{"formula": "HMnOCl", "sg": "No. 36", "case": "Fe on the Mn site (FeMn), 1 out of 8", "xc": "DD-RSH-CAM", "computed largest eigenvalue gap in the neighborhood of the Fermi level [eV]": 5.659, "computed HOMO-LUMO energy gap ΔEHL [eV]": 5.659, "net spin magnetic moment per cell [μ_B]": 1, "maximum site-projected spin moment [μ_B]": 4.526}
{"formula": "thoreaulite (Ta2SnO6)", "xc": "RS-DDH", "computed largest eigenvalue gap in the neighborhood of the Fermi level [eV]": 3.296, "computed HOMO-LUMO energy gap ΔEHL [eV]": 3.296}
{"formula": "PBr5", "sg": "Pbcm", "case": "neutral Br vacancy (site 1 of 4), 48-atom cell", "xc": "HSE", "computed largest eigenvalue gap in the neighborhood of the Fermi level [eV]": 1.729, "computed HOMO-LUMO energy gap ΔEHL [eV]": 0.957, "net spin magnetic moment per cell [μ_B]": 1, "maximum site-projected spin moment [μ_B]": 0.217}
{"formula": "monoclinic indium germanate", "case": "Ta on the In site (TaIn), with 25% tantalum", "xc": "r²SCAN", "computed largest eigenvalue gap in the neighborhood of the Fermi level [eV]": 2.275, "computed HOMO-LUMO energy gap ΔEHL [eV]": 0.606, "measured": "undoped In2Ge2O7 (C2/m): band gap 4.43 eV"}
{"formula": "Rb2ThSnS4", "sg": "P2/m", "xc": "r²SCAN", "computed largest eigenvalue gap in the neighborhood of the Fermi level [eV]": 1.696, "computed HOMO-LUMO energy gap ΔEHL [eV]": 1.696}
{"formula": "Ga4PAs3", "sg": "Pm", "case": "neutral As-on-P antisite (site 2 of 2), 32-atom cell", "xc": "HSE", "computed largest eigenvalue gap in the neighborhood of the Fermi level [eV]": 1.715, "computed HOMO-LUMO energy gap ΔEHL [eV]": 1.715, "measured": "Ga4PAs3 (alloy, F-43m): band gap 1.72 eV (film, photoluminescence)"}
{"formula": "NaGaGeO4", "sg": "No. 82", "case": "neutral F interstitial (F(i)), 35 atoms per supercell", "xc": "HSE", "computed largest eigenvalue gap in the neighborhood of the Fermi level [eV]": 3.014, "computed HOMO-LUMO energy gap ΔEHL [eV]": 3.014, "net spin magnetic moment per cell [μ_B]": 1, "maximum site-projected spin moment [μ_B]": 0.681}
{"formula": "VAl2B2O7", "sg": "No. 155", "case": "Hf on the vanadium site (Hf(V)), 1 out of 4", "xc": "HSE", "computed largest eigenvalue gap in the neighborhood of the Fermi level [eV]": 2.356, "computed HOMO-LUMO energy gap ΔEHL [eV]": 0.584, "net spin magnetic moment per cell [μ_B]": 11, "maximum site-projected spin moment [μ_B]": 2.668}
{"formula": "SrCa5Te6", "sg": "No. 12", "case": "I on the Te site (ITe) (site 1 of 2), 1 out of 18", "xc": "HSE", "computed largest eigenvalue gap in the neighborhood of the Fermi level [eV]": 2.373, "computed HOMO-LUMO energy gap ΔEHL [eV]": 0.000}
{"formula": "In2Ga2S3Se3", "sg": "R3", "case": "neutral S vacancy, 40-atom cell", "xc": "LMBJ", "computed largest eigenvalue gap in the neighborhood of the Fermi level [eV]": 0.609}
{"formula": "anatase titanium dioxide", "case": "Y on the Ti site (YTi), 1 out of 18", "xc": "DD-PBE0", "computed largest eigenvalue gap in the neighborhood of the Fermi level [eV]": 2.536, "computed HOMO-LUMO energy gap ΔEHL [eV]": 0.912, "net spin magnetic moment per cell [μ_B]": 1, "maximum site-projected spin moment [μ_B]": 0.202, "measured": "undoped TiO2 (anatase, I41/amd): band gap 3.15 eV"}
{"formula": "In3GaAl2N6", "sg": "No. 146", "xc": "r²SCAN0", "computed largest eigenvalue gap in the neighborhood of the Fermi level [eV]": 2.857, "computed HOMO-LUMO energy gap ΔEHL [eV]": 2.857}